Computed values

compound & space group & system & theory & result & experiment \\
\hline
Si5Ge7 & Cm & at 1 GPa & PBEsol & unit-cell parameter a 14.59 angstrom; unit-cell edge length b 3.913 angstrom; c-axis lattice parameter 9.362 angstrom; density ρ 4.195 g cm⁻³; average nearest-neighbour interatomic distance 2.389 angstrom; minimum distance from Si to its nearest neighbors 2.368 angstrom & - \\
tetragonal AuBr & P4$_2$/ncm & - & PBE+D3(BJ) & unit-cell parameter a 4.206 angstrom; c-axis lattice parameter 12.34 angstrom; density ρ 8.423 g cm⁻³; average nearest-neighbour interatomic distance 2.485 angstrom; minimum distance from Br to its nearest neighbors 2.485 angstrom; distance from bromine to the furthest atom in its first coordination sphere 2.485 angstrom & a = 4.296, c = 12.146 Å (diffraction); AuBr (phase not stated): density = 7.9 g/cm³ \\